| crystal | space group | functional | mean atomic volume [Å3/atom] | experimental value |
|---|---|---|---|---|
| CsPbF3 (caesium lead fluoride) | Amm2 | r2SCAN+rVV10 | 21.8 | CsPbF3 (Pm-3m): volume 21.77 Å³/atom (diffraction) |
| H5RhTh | P-6m2 | r²SCAN | 8.6 | - |
| H4PtY2 | I4/mmm | r²SCAN | 11.7 | - |
| AlBe3LiS5 | C2221 | r²SCAN | 16.2 | - |
| InSiTe3 | P-31m | r2SCAN+rVV10 | 31.3 | - |
| Dy2InTl5 | Amm2 | r²SCAN | 26.1 | - |
| Cr2GaN | P63/mmc | r2SCAN+rVV10 | 11.5 | - |
| ScTiN2 | Fd-3m | r²SCAN | 10.3 | - |
| BiRh2Sb | P-6m2 | r²SCAN | 20.1 | - |
| BiPb2Tb | P4/mmm | r2SCAN+rVV10 | 28.8 | - |
| N2NaTa | Cm | r²SCAN | 11.9 | - |
| D022 Ga3Ta | - | r²SCAN | 15.6 | volume 16.05 Å³/atom (diffraction) |
| Ca2Ge3SnTe6 | Pm | rev-vdW-DF2 | 30.7 | - |
| Li2S3Ti | C2/c | r2SCAN+rVV10 | 16.2 | - |
| Li6MgN4Ti | I-4 | r²SCAN | 9.6 | - |
| BaPb2S3 | Immm | r2SCAN+rVV10 | 28.3 | - |
| O3SbSr | P21/c | r²SCAN | 14.3 | - |
| As2GeTl2 | Ibam | r2SCAN+rVV10 | 27.4 | - |
| CsNbO6U | P21/c | r²SCAN | 19.0 | volume 18.50 Å³/atom (diffraction) |
| 2H-molybdenum(IV) selenide | - | rev-vdW-DF2 | 20.5 | - |
| ScSbO3 | R-3 | r²SCAN | 17.1 | - |
| Nb6V7 | R-3m | PBE | 15.9 | - |
| cubic dilithium sulfide | - | r²SCAN | 15.3 | volume 15.62 Å³/atom (diffraction) |
| MgRhH2 | P4/mmm | r2SCAN+rVV10 | 9.2 | - |
| Au2Si2Y | I4/mmm | r²SCAN | 18.4 | - |
| MgS3Sn | R-3 | r2SCAN+rVV10 | 20.9 | - |
| AsCs2GeSb | P-1 | r2SCAN+rVV10 | 38.5 | - |
| HgP2Rb2Zn | P-6m2 | r2SCAN+rVV10 | 27.7 | - |
| AgH2F3 | Immm | r2SCAN+D4 | 12.3 | - |
| AuRb2Tl | I4/mmm | r²SCAN | 38.6 | - |
| In3RbSn | I4mm | r²SCAN | 31.8 | - |
| CaSe4Y | P4mm | optB86b-vdW | 23.1 | - |